First-principles data

r2SCAN meta-GGA run on NbB3 (C2/c) finished: density = 6.01 g/cm³, energy above competing phases = 95 meV/atom, cohesive energy = 6.74 eV/atom, states at Fermi level = 0.22 per eV per atom
r2SCAN meta-GGA run on MoAlSi(10-10) surface (P3212) finished: surface energy = 2.23 J/m2
r2SCAN meta-GGA run on SmBS3 (Pna21) finished: volume = 19.9 Å³/atom; vs lab value: volume = 19.53 Å³/atom (298 K, diffraction)
r2SCAN meta-GGA run on TaMnPd6 (P4/mmm) finished: bulk modulus = 187 GPa
r2SCAN meta-GGA run on BaSi (Cmcm) finished: net magnetic moment = 0.00 μB/atom
r2SCAN meta-GGA run on La2Rh6B (Fm-3m) finished: net magnetic moment = 0.00 μB/atom
r2SCAN meta-GGA run on CaGeO3 wollastonite (P-1) finished: formation energy = -2.52 eV/atom; vs lab value: formation enthalpy = -1285.3 kJ/mol (triclinic, 298 K)
r2SCAN, static, by perturbation theory run on Zn4BeS5 (I-4m2) finished: largest static d for like polarisations = 8.90 pm/V, powder-averaged static d = 6.51 pm/V
r2SCAN with independent particles and HSE06's gap, at 589 nm run on ordered Sc0.5In0.5N (Pna21) finished: birefringence at 589 nm, if that lies below the direct gap = 0.049, refractive index at 589 nm, if that lies below the direct gap = 2.49
Boltzmann equation in PET-MAD, on a structure that the potential relaxed and DFT didn't run on HgGa4As4Se (R3m), temperature: 300 finished: share of the lattice thermal conductivity that is tunnelling between modes at 300 K by the Boltzmann equation in a learned potential = 2.24 %, share of the heat-carrying phonons' scattering that is by four-phonon collisions at 300 K by the Boltzmann equation in a learned potential = 16.9 %, free path beyond which half of the heat is carried at 300 K by the Boltzmann equation in a learned potential = 28.1 nm, lattice thermal conductivity along a at 300 K by the Boltzmann equation in a learned potential = 7.09 W/(m K), lattice thermal conductivity along b at 300 K by the Boltzmann equation in a learned potential = 7.09 W/(m K), lattice thermal conductivity along c at 300 K by the Boltzmann equation in a learned potential = 1.97 W/(m K)
r2SCAN meta-GGA run on Sr3LaSi8 (P-4m2) finished: least Grüneisen parameter of a zone-centre line above 50 cm⁻¹ = 0.57, highest zone-centre line's Grüneisen parameter = 0.81, highest zone-centre line's slope with pressure = 5.77 cm⁻¹ per GPa, highest vibration at Γ, without the longitudinal shift = 446 cm⁻¹, highest Raman-active line's slope with pressure = 5.77 cm⁻¹ per GPa, bulk modulus under hydrostatic pressure = 63 GPa
r2SCAN+rVV10 run on YMoB4 (Pbam) finished: density-of-states mass of the electrons = 1.65 mₑ, density-of-states mass of the holes = 1.45 mₑ, electrons' least distance to the next band, among the states near their edge = 0.05 eV, electron mass in the lightest direction = 0.45 mₑ, electron mass in the heaviest direction = 0.85 mₑ, distance from the electrons' edge to the other spin's = 0.00 eV